We ran GGA-PBEsol on a (11-20)-oriented surface of barium strontium platinum germanide BaSrPtGe in No. 160 (t_film = 8.8 Å) and found that its mean density of states in a window of roughly ±0.2 eV centred on E_F is 0.909 states/eV per atom.
When a (110)-oriented surface of palladium gold tin antimonide PdAu2Sn2Sb2 in No. 12 (t_film = 11.8 Å) is calculated with r²SCAN+SOC, the mean density of states in a window of roughly ±0.2 eV centred on E_F is 0.355 states/eV per atom.
When a (110)-oriented surface of manganese aluminum silicide Mn2AlSi in No. 123 (t_film = 8.1 Å) is calculated with MS-PBEl, the mean density of states in a window of roughly ±0.2 eV centred on E_F is 0.547 states/eV per atom, the spin polarization ratio near the Fermi energy is -9.07 % and the maximum atom-resolved spin moment is 2.589 μ_B.
When a (100)-oriented surface of Pt3Pd7 intermetallic in No. 12 (t_film = 20.6 Å) is calculated with r²SCAN, the surface energy is 1.99 J/m².
When a beryllium dopant on a silicon site (BeSi) in eulytite (bismuth orthosilicate) (sublattice concentration 1/6) is calculated with N12, the calculated width of the largest electronic gap close to E_F is 4.001 eV and the calculated highest occupied to lowest unoccupied eigenvalue gap is 0.000 eV. In the lab, undoped Bi4Si3O12 (I-43d) shows an optical gap of 4.35 eV (single crystal, transmission cut-off wavelength).
When perovskite manganese titanate (001) (t_film = 10.2 Å) is calculated with SOGGA (remark: not the ground state), the E_vac − E_CBM is 3.74 eV.
When an antimony dopant on a sulfur site (SbS) (site 7 of 10) in hafnium zirconium niobium sulfide HfZr3NbS10 in No. 156 (sublattice concentration 1/30) is calculated with LDA, the mean density of states in a window of roughly ±0.4 eV centred on E_F is 0.291 states/eV per atom.
When a gallium dopant on an aluminum site (GaAl) in InAlAsSb in No. 160 (sublattice concentration 1/7) is calculated with GGA-PBEsol, the ΔE_sub is 0.07 eV.
We ran r²SCAN on an arsenic dopant on an oxygen site (AsO) (3-fold site) in orthorhombic perovskite lanthanum indate (sublattice concentration 1/24) and found that its calculated width of the largest electronic gap close to E_F is 1.403 eV and its calculated highest occupied to lowest unoccupied eigenvalue gap is 0.723 eV.
We ran PET-OMAD-S+D3(BJ) (machine-learned potential) on the gallium aluminum selenide GaAlSe3 in No. 36 and found that its formation energy from the elements is -0.59 eV per atom.
When a (10-10)-oriented surface of Ta2Nb intermetallic in No. 164 (t_film = 16.1 Å) is calculated with v2-sregTM, the E_vac − E_F is 3.97 eV.
When NaLi2Au3C6 in R32 is calculated with PET-OMAD-S (machine-learned potential), the formation energy from the elements is 0.33 eV per atom.
When neutral antisite silicon on the copper sublattice (SiCu) in wurtzite-stannite Cu2MnSiS4 (32-site supercell, all Δμ = 0 relative to the elemental phases) is calculated with MS-PBEl (remark: doubtful: it includes the strain energy of another functional's geometry), the defect formation enthalpy ΔH_f is 2.54 eV.
We ran r²SCAN on the (100) surface of Ca3Pd2Au7 in C2/m (4.5 Å film) (remark: doubtful) and found that its E_vac − E_F is 3.88 eV.
When Cu3SbTe4 in No. 121 is calculated with r²SCAN, the mean density of states in a window of roughly ±0.2 eV centred on E_F is 0.297 states/eV per atom.
When a lithium dopant on a gallium site (LiGa) in Ca2Pt2Ga intermetallic in No. 2 (sublattice concentration 1/6) is calculated with r²SCAN, the ΔE_sub is 1.11 eV.
When MnNi3Ga2 intermetallic in No. 164 is calculated with GGA-PBEsol, the frequency of the lowest Γ-point optical mode (negative values denote imaginary frequencies) is 97.44 1/cm.
When the (11-20) surface of YMnC2 in P63/mmc (6.7 Å film) is calculated with PBEsol+DMFT, the maximum PM-phase persistent d-shell moment is 2.595 μ_B and the largest instantaneous d-shell moment m_inst is 2.970 μ_B.
When a neutral missing magnesium atom (VMg) in magnesium cadmium zinc oxide MgCd2ZnO4 in No. 1 (32 atoms/cell) is calculated with vdW-DF2, the M_tot per cell is 1.997 μ_B and the maximum atom-resolved spin moment is 0.336 μ_B.
We ran HISS on a chlorine dopant on an oxygen site (ClO) in kusachiite (copper bismuth oxide) (sublattice concentration 1/16) (remark: not the ground state) and found that its calculated highest occupied to lowest unoccupied eigenvalue gap is 1.197 eV, its M_tot per cell is 3 μ_B and its maximum atom-resolved spin moment is 0.764 μ_B.
When the (100) surface of LaRu2GeN in Cmcm (5.9 Å film) is calculated with PET-MAD-S 1.6 (machine-learned potential), the surface energy is 1.77 J/m².
We ran HSE12 on TaVCo intermetallic in No. 125 and found that its V/N is 13.8 Å³ per atom.
When a (001)-oriented surface of Ta5Mo2 intermetallic in No. 12 (t_film = 7.2 Å) is calculated with GGA-PBEsol, the mean density of states in a window of roughly ±0.2 eV centred on E_F is 1.110 states/eV per atom.
We ran AM05 on neutral antisite strontium on the cesium sublattice (SrCs) in Cs2SrMgBi2 intermetallic in No. 115 (24-site supercell, all Δμ = 0 relative to the elemental phases) (remark: doubtful: it includes the strain energy of another functional's geometry) and found that its defect formation enthalpy ΔH_f is 0.40 eV.